First-principles data

tetragonal Br₅CsPb₂
functional: DFT-HSE06
mean atomic volume: 37 A^3/atom

Th3P4-type Nd₃Te₄
functional: AM05
remark: 4f moments left out
total magnetic moment per atom: 0.0 μB/atom

MgCu2-type Zn₂Zr
functional: r2SCAN0
mean atomic volume: 17 A^3/atom
lab value: volume 16.86 Å³/atom (diffraction)

rock-salt CoO (space group Fm-3m)
functional: rev-vdW-DF2
mean atomic volume: 9 A^3/atom
lab value: volume 9.68 Å³/atom (diffraction)

orthorhombic caesium sulfate
functional: DFT-HSE06
remark: the highest of several in any direction
wavenumber of the LO mode at the zone centre: 1180 cm^-1

trirutile zinc antimonate, geometry optimized with r2SCAN
functional: HLE17
calculated lowest direct bandgap: 1.11 eV
lab value: band gap 3.35 eV (powder, UV-vis diffuse reflectance)

tetragonal BaC2 (space group I4/mmm)
functional: r2SCAN+D3
calculated lowest direct bandgap: 2.60 eV

tetragonal BaO2 (space group I4/mmm)
functional: revPBE+D3
enthalpy of formation: -1.9 eV/atom
lab value: formation enthalpy -629.7 kJ/mol (298 K)